DFT results

LAK predicts that PdSn4 in Ccce (remark: doubtful: it includes the strain energy of another functional's geometry) has a formation enthalpy of 0.05 eV/atom. Measurements on it find a formation enthalpy of -135 kJ/mol.
DFT (PBE) gives the (110) surface plane of hafnon (HfSiO4) (4.7-Å-thick slab) a surface energy of 1.20 J/m2.